revPBE gives SnTeSe [Cm, #8] a calculated bandgap of 0.0 eV. PBEsol gives SnGe2Si3N8 [C2] (+2% biaxial strain in the (001) plane, other dimensions held) a calculated lowest direct band-gap energy E_dir of 2.162 eV. HSEsol gives a sheet of GeSnS₂Se₂ (+1.2% uniaxial strain along a shortest lattice vector) an ionization potential of 6.6 eV. PET-OMat-S+D3(BJ) (machine-learned potential) gives MnNaO₂ [P1̄, #2] (at 4.5 GPa) a V/N of 11 Å3/atom. Measurements on MnNaO2 (C2/m) at ambient pressure find a volume of 10.70 Å³/atom (diffraction).